First-principles data

Crystal, Space group, System, Method, Remark, Result, experiment
SrCaNb2O6, P4/mmm, -, MACE-MPA-0 (machine-learned potential), without LO-TO splitting, highest-frequency Γ mode without LO–TO splitting 653 1/cm, -
monoclinic WMo3S6Se2, Cm, P = 3 GPa, r²SCAN+D3(BJ), -, computed direct band gap 1.539 eV, -
tetragonal Sn2HfTiO6, I4mm, -, r2SCAN, doubtful, conduction-band effective mass 1.68 m0, -
tetragonal SiIn, I-4m2, -, PBE, -, density of states within about 0.2 eV of the Fermi energy 0.472 states/eV per atom; mean magnitude of the group velocity on the Fermi surface 10.34 10⁵ m/s, -
tetragonal Sr2HfTiO6, P4/mcc, -, PBE, -, D_calc 6.314 g/cm³; average nearest-neighbour interatomic distance 2.129 Å; a-axis lattice constant 5.659 Å; lattice parameter c 8.171 Å; mean bond length between the Ti site and its 6 nearest neighbours 1.998 Å, -
trigonal In2GaNAs2, P3m1, -, PET-OMat-S (machine-learned potential), -, compression modulus 63 GPa, -
monoclinic LiGaS2, Cm, -, PET-OMat-S+D3(BJ) (machine-learned potential), -, average volume per atom 19.4 Å³ per atom, LiGaS2 (Pna21): volume 19.90 Å³/atom (diffraction)
monoclinic PtSTe, Cm, "Pm-type order, 50% pairs of dissimilar atoms", WC, doubtful: it includes the strain energy of another functional's geometry, energy relative to the P21/m ordering -21.89 meV/atom, -
orthorhombic MnFe2, Fmmm, (010) in-plane biaxial strain of +1.6%, MEAM (force field), -, "strain energy 5.275 meV/atom; average in-plane normal stress (+ tensile, − compressive) 4.302 GPa", -
LaYLu2O6, P-3m1, -, MACE-MPA-0 (machine-learned potential), -, Hill-averaged shear modulus GH 58.73 GPa; Young's modulus (Voigt–Reuss–Hill average) 154.4 GPa; C11 231.4 GPa; C12 128.1 GPa; C13 84.52 GPa; C33 205.3 GPa, -
orthorhombic Fe3Co3Pt2, Pmmm, -, rSCAN, -, total magnetic moment per atom 1.88 Bohr magnetons per atom, -
marcasite-type FeSe2, -, -, r2SCAN, -, Hill-averaged shear modulus GH 102.0 GPa; Young's modulus (Voigt–Reuss–Hill average) 240.5 GPa; νH 0.179; polycrystalline P-wave velocity 6.023 km s⁻¹; transverse acoustic velocity vT in polycrystalline form 3.765 km s⁻¹, -